First-principles data

1. ordered Mg0.5Cd0.5Se (space group No. 156): PET-OMat-S (machine-learned potential) isotropic shear modulus μ (Hill approximation) 15.89 GPa, polycrystalline Young's modulus (Hill) 42.53 GPa, elastic tensor component C11 66.08 GPa, elastic tensor component C12 35.60 GPa, elastic tensor component C13 29.89 GPa, elastic tensor component C33 71.53 GPa
2. MoTiSi2 (space group No. 11), under uniaxial strain of -3.6% in the [001] direction, other dimensions fixed: PBE electronic density of states near the Fermi level (within about 0.2 eV) 0.440 states/eV per atom
3. Ga2Mn3Lu3Si (space group No. 174), ferromagnetic order: PBE (remark: doubtful: it includes the strain energy of another functional's geometry) heat of formation -0.36 eV per atom
4. NiC3N4 (space group No. 121), at p = 4 GPa: PET-OMat-S (machine-learned potential) mean atomic volume 6.5 Å³/atom
5. Pb3Si5 (space group Pmm2), +1% uniaxial strain along [100]: r2SCAN electronic density of states near the Fermi level (within about 0.2 eV) 0.195 states/eV per atom, strain energy per atom 0.564 meV/atom, uniaxial stress (tension positive) 0.776 GPa
6. ordered Sn1.5Si0.5Pb (space group No. 156): LDA electronic density of states near the Fermi level (within about 0.2 eV) 0.105 states/eV per atom
7. kagome LuMn6Sn6 (space group P6/mmm), spins alternating (0001) planes: PBE electronic density of states near the Fermi level (within about 0.4 eV) 0.704 states/eV per atom, largest atomic spin magnetic moment 2.483 μ_B, energy relative to the FM-initialized state 31.79 meV per Mn atom; vs measured: LuMn6Sn6 (P6/mmm): ordered moment 2.15 μB (for Mn, 2 K, neutron diffraction)
8. Al4NPAs2 (space group No. 8): GFN1-xTB (tight binding) mean atomic volume 19.0 Å³/atom
9. Ga3N2Sb (space group No. 156), ε_biax = +2.25% in the (0001) plane: LDA+SOC (remark: doubtful: the k-mesh, or the interpolation on it, may be too coarse) electronic density of states near the Fermi level (within about 0.2 eV) 0.190 states/eV per atom
10. NiRuSi4 (space group No. 123): LDA electronic density of states near the Fermi level (within about 0.2 eV) 0.334 states/eV per atom
11. ordered Ga0.5Al0.5P0.5As0.5 (space group No. 25), ε_biax = -0.5% in the (001) plane: PBEsol mean atomic volume 21.4 Å³/atom
12. ordered InTe0.5S0.5 (space group No. 69), ε_biax = -1.6% in the (001) plane: PBEsol mean atomic volume 27.2 Å³/atom
13. L12 NiFe3: WC net magnetization 1.43 μB per atom
14. V2O5 (space group Pmma), on the lattice of Ta2O5: PBEsol average nearest-neighbor distance 1.812 angstrom, avg. 1NN shell distance (V site) 2.022 angstrom
15. WY2N2O2 (space group No. 187), at p = 2.5 GPa: PBE unit-cell edge length a 3.380 angstrom, c-axis length 9.589 angstrom, crystal density 7.383 g/cm^3, average nearest-neighbor distance 2.158 angstrom, average W-site bond length (5 nearest neighbors) 2.004 angstrom
16. CuSbF4 (space group No. 65), at p = 12 GPa: RPBE theoretical bandgap energy 0.00 eV
17. rock salt ScN: AM05 mean atomic volume 11.2 Å³/atom; vs measured: volume 10.94 Å³/atom (diffraction)
18. MoHf2CN2 (space group No. 156): PBEsol mean atomic volume 11.1 Å³/atom
19. Na5In3O4 (space group No. 139): PBE+D3(BJ) electronic density of states near the Fermi level (within about 0.4 eV) 0.364 states/eV per atom
20. CsCl-type RuSc, at p = 8 GPa: PBEsol mean atomic volume 15.2 Å³/atom; vs measured: RuSc (Pm-3m) at ambient pressure: volume 16.43 Å³/atom (diffraction)
21. GeF2 (space group No. 225): PET-OMat-S (machine-learned potential) (remark: doubtful: it includes the strain energy of another functional's geometry) total energy with respect to the P212121 structure 160.5 meV/atom
22. Mo2STe3 (space group Imm2), -1% biaxial strain in the (010) plane: r2SCAN+rVV10 strain energy per atom 2.890 meV/atom, ⟨σ_∥⟩ (tension positive) -1.820 GPa
23. WHfO5 (space group No. 31), biaxially strained by +2% in the (010) plane, cell otherwise fixed: PBE average nearest-neighbor distance 1.917 angstrom, min. Hf–1NN distance 1.990 angstrom, first-shell Hf bond distance (max.) 2.233 angstrom
24. W2ZrN3 (space group No. 139), at the lattice parameters of ZrTi2N3: PW91 electronic density of states near the Fermi level (within about 0.2 eV) 0.500 states/eV per atom
25. Sn3Ba2 (space group No. 71): PBEsol first-shell Ba bond distance (max.) 4.278 angstrom
26. Cs3AgO (space group P63/mmc): LDA effective mass of electrons 0.57 m0
27. fluorite-type SiO2 (space group No. 225): r2SCAN total energy with respect to the C2221 structure 1336 meV/atom
28. ordered Hf0.5Zr0.5GeO4 (space group No. 82), ε_biax = -1.5% in the (001) plane: HSE06@PBE theoretical bandgap energy 5.96 eV
29. MoPt2-type Pt2V (space group No. 71): PBE heat of formation -0.56 eV per atom; vs measured: formation enthalpy -111.6 kJ/mol (direct synthesis calorimetry at 1473 K)
30. ordered Zr0.5Ti0.5O2 (space group No. 115), at p = 20 GPa: HSE06 theoretical bandgap energy 4.00 eV; vs measured: Zr0.5Ti0.5O2 (alloy, Pbcn) at ambient pressure: band gap 3.65 eV (diffuse reflectance at room temperature)
31. CaCdAsI (space group Pmm2), +3% uniaxial strain along [001]: GLLB-SC theoretical bandgap energy 2.20 eV
32. CdSrO2 (space group No. 123): PBE heat of formation -1.84 eV per atom